We ran HSEsol on hexagonal Cs2W3O9(TeO3) (P63, hexagonal) and found that its volume is 15.8 Å³/atom. In experiments on Cs2W3O9(TeO3) (P63), the volume is 16.03 Å³/atom (296 K, diffraction). When monoclinic sodium iridate (C2/m, monoclinic) is calculated with SCAN (remark: the same as without the splitting, since it is a metal in SCAN), the NAC-corrected ω_max at Γ is 587 cm-1. We ran r2SCAN on orthorhombic bismuth thiophosphate (Ibca, orthorhombic) and found that its calculated bandgap is 1.85 eV. When Mg2Si (Fm-3m) is calculated with PBE0, the E_form is -0.20 eV per atom. When Mg2Si (Fm-3m) is measured, the formation enthalpy is -67 kJ/mol. When rhombohedral LiSn2As2 (R-3m, rhombohedral) is calculated with revPBE+D3, the E_form is -0.27 eV per atom. We ran r2SCAN0 on hexagonal Hg3AsS4Br (P63mc, hexagonal) and found that its E_form is -0.34 eV per atom. We ran revPBE on cubic perovskite strontium titanate (remark: of the electrons alone, at long wavelengths) and found that its real part of the refractive index is 2.51 and its n_max − n_min is 0.000. When it is measured, the refractive index is 2.41 (cubic, 298 K). When SrTiO3 (phase not stated) is measured, the size of the birefringence is 0.001 (single crystal, 99% 18O-substituted, ferroelectric, approximate low-temperature maximum, zero field, rotating analyzer). We ran vdW-DF-cx on hexagonal Pd2Ge (P-62m) and found that its lattice parameter along the a axis is 6.743 Å and its length of lattice vector c is 3.382 Å. When Pd2Ge (P-62m) is measured, a = 6.712, c = 3.408 Å (Fe2P type).